DFT results

Task: estimate the HISS result for a neutral Zr-on-Mg antisite defect in MgZr3N (space group Pmmm, no. 47) (supercell of 30 atoms).
Answer: near-Fermi-level density of states (DOS, window half-width ≈ 0.4 eV) 0.500 states/eV per atom

Task: estimate the MS1 result for the monoclinic Sr2ScSbO6 (010) surface (t_film = 11.4 Å) (remark: doubtful: it includes the strain energy of another functional's geometry).
Answer: γ_surf 1.4 J/m2

Task: estimate the r²SCAN result for Co substituting for Ta in Ta2VO6 (space group P42/mnm) (1 in 8) (remark: not the ground state).
Answer: substitution energy E_sub 3.7 eV

Q: What does r²SCAN give for the TiO2-II (110) surface (space group Pbcn, no. 60) (t_film = 3.5 Å)?
A: The IP is 8.0 eV.
In the lab, TiO2 (P42/mnm) shows an ionisation energy of 7.67 eV (single crystal, (110) face, UPS work function plus XPS valence-band edge).

Task: estimate the HSE result for the rutile SnO2 (101) surface (t_film = 8.0 Å).
Answer: EA 6.0 eV
Experiment gives SnO2 (P42/mnm) an electron affinity of 4.5 eV.

Q: What does GGA-PBEsol give for a neutral vacancy on the In sublattice (site 1 of 4) in In4S3Se3 (space group Cm, no. 8) (30-site supercell, all Δμ = 0 relative to the elemental phases)?
A: The defect formation energy is 3.3 eV.

Task: estimate the LDA result for a two-dimensional crystal of TaMoReS6 (space group Cm, no. 8) (2L) (remark: doubtful).
Answer: EA 4.6 eV

Task: estimate the PET-MAD-S 1.6 (machine-learned potential) result for La4Cu6ZnCdSn8 (space group I-42m).
Answer: shear modulus (VRH average) 23.03 GPa, E_Hill 63.08 GPa, highest zone-center phonon frequency of the computed cell 220.7 cm⁻¹, alloy formation enthalpy from the P-4m2 parent compounds La2Cu3ZnSn4 and La2Cu3CdSn4 0.612 meV atom⁻¹, Poisson's ratio (Voigt–Reuss–Hill average) 0.369 and isotropic aggregate VP 3.787 km s⁻¹

Q: What does r²SCAN give for the V8Ir (100) surface (space group I4/mmm, no. 139) (t_film = 8.9 Å)?
A: The calculated band-gap energy is 0.0 eV.

Q: What does HSE give for a neutral La vacancy in La2Ir3CuP4 (space group P-4m2) (30-atom cell, from the pure elements) (remark: doubtful: it includes the strain energy of another functional's geometry)?
A: The defect formation energy is 5.4 eV.

Task: estimate the GGA-PBEsol result for Cd substituting for Al in Sc3CoAl3Sn2 (space group P31m) (1 in 9).
Answer: near-Fermi-level density of states (DOS, window half-width ≈ 0.4 eV) 0.404 states/eV per atom

Q: What does OFR2 give for VPt8 (space group I4/mmm)?
A: The near-Fermi-level density of states (DOS, window half-width ≈ 0.4 eV) is 1.014 states/eV per atom.